Calculated properties

Calculations on FeV3 (Pm-3n) (under biaxial strain of -0.75% in the (001) plane) with r²SCAN+rVV10 yield a V/N of 12.1 Å^3/atom.

Calculations on CHf3N3Ti (P4mm) with GGA-PBEsol yield a bulk modulus of 269 GPa.

Calculations on Ga4O8Sn (C2/m) with r²SCAN yield an εs of 9.7.

Calculations on KLiO2Pd (C2/m) with GGA-PBEsol (remark: without LO-TO splitting) yield a maximum zone-center phonon frequency (no LO-TO splitting) of 574 cm⁻¹.

With HSE, we obtain for Cd2STe (Pmn2_1) (at 2 gigapascals) a softest optical mode frequency at q = 0 (negative if unstable) of 31.79 cm⁻¹.

Calculations on Ag2BaGeSSe3 (P1) (-1% uniaxial strain parallel to [100]) with HSE yield a V/N of 26.4 Å^3/atom.

Calculations on Al2SSeTe (Cc) with MACE-MPA-0 (machine-learned potential) yield a bulk modulus of 30 GPa.

With GGA-PBEsol, we obtain for KSnH (P21/m) a softest optical mode frequency at q = 0 (negative if unstable) of 72.00 cm⁻¹.

With DD-PBE0, we obtain for GeS4Sn (P2_1) a theoretical bandgap of 3.22 eV.

With optB86b-vdW, we obtain for full-Heusler Fe2MnSi (shear strain of +2.4% between the [110] and [001] directions) a N(E) within ~0.2 eV of EF of 1.020 states/eV per atom, a mean magnitude of the group velocity on the Fermi surface of 1.290 10⁵ m/s, a spin polarisation of the electronic states near the Fermi level of 98.40 % and a maximum local spin moment of 2.439 Bohr magnetons.

Calculations on YNiSb (P63/mmc) with WC yield a theoretical bandgap of 0.00 eV.

Measurements on ZrO2 (P21/c) find a volume of 11.73 Å³/atom (298 K, diffraction). With rigid-ion Morse (force field), we obtain for monoclinic ZrO2 (P21/c) a V/N of 11.8 Å^3/atom.